crystal, space group, case, measured, method, remark, result
cubic MgAu4Sn, F-43m, -, -, DFT-PBEsol, -, frequency of the lowest Γ-point optical mode (negative values denote imaginary frequencies) -57.62 1/cm
BaSb2O6, P4/mmm, "+2% biaxial strain in the (001) plane, other dimensions held", -, DFT-r2SCAN, -, frequency of the lowest Γ-point optical mode (negative values denote imaginary frequencies) 118.0 1/cm
3C-SiC, F-43m, +0.75% shear strain between [110] and [001], "unstrained SiC (F-43m): electronic permittivity 6.52; unstrained SiC (cubic, F-43m): refractive index 2.65 (at 589 nm)", r²SCAN+D4, -, frequency of the lowest Γ-point optical mode (negative values denote imaginary frequencies) 798.2 1/cm; mean high-frequency relative permittivity 6.505; polarization-averaged long-wavelength refractive index 2.550
Cu2CdSiSe4, Pmn21, "+3% uniaxial strain along [010], other dimensions held", -, DFT-HSE06, -, frequency of the lowest Γ-point optical mode (negative values denote imaginary frequencies) 44.97 1/cm
cubic RbGaH4, F-43m, -, -, DFT-PBEsol, -, frequency of the lowest Γ-point optical mode (negative values denote imaginary frequencies) 81.39 1/cm; mean high-frequency relative permittivity 2.841; polarization-averaged long-wavelength refractive index 1.685; birefringence (ne − no) 0.000
rhombohedral Hf2Mn3Ir, R-3m, -, -, DFT-HSE06, not the ground state, frequency of the lowest Γ-point optical mode (negative values denote imaginary frequencies) 79.76 1/cm
orthorhombic TaW3Mo4, Pmm2, -, -, DFT-PBEsol, -, frequency of the lowest Γ-point optical mode (negative values denote imaginary frequencies) 98.82 1/cm; total EPC strength λ 0.302; electron mean free path λ (300 K) 8.100 nm
monoclinic BiTeI, C2/m, -, -, HSE06+D3(BJ), -, frequency of the lowest Γ-point optical mode (negative values denote imaginary frequencies) 38.10 1/cm
rhombohedral ordered In0.75Ga0.25Te0.5Se0.5, R3m, [1-100]–[11-20] shear strain: +1.5%, -, rVV10, -, frequency of the lowest Γ-point optical mode (negative values denote imaginary frequencies) 18.40 1/cm
tetragonal InB4PSb4, I-4, -, -, PET-MAD-S 1.6 (machine-learned potential), -, frequency of the lowest Γ-point optical mode (negative values denote imaginary frequencies) 85.18 1/cm
rhombohedral ordered Sc0.5Al0.5N, R-3m, -, -, DFT-r2SCAN, -, "frequency of the lowest Γ-point optical mode (negative values denote imaginary frequencies) 223.0 1/cm; lattice thermal conductivity at 300 K, averaged over x, y and z 26.66 W/m·K; κL perpendicular to c at 300 K 26.04 W/m·K; c-axis lattice thermal conductivity at 300 K 27.89 W/m·K; average lattice thermal conductivity of the isotopically pure crystal at 300 K 26.66 W/m·K"
Ta4FeCo, I422, +4.5% shear strain between [110] and [001], -, DFT-PBEsol, -, frequency of the lowest Γ-point optical mode (negative values denote imaginary frequencies) 91.97 1/cm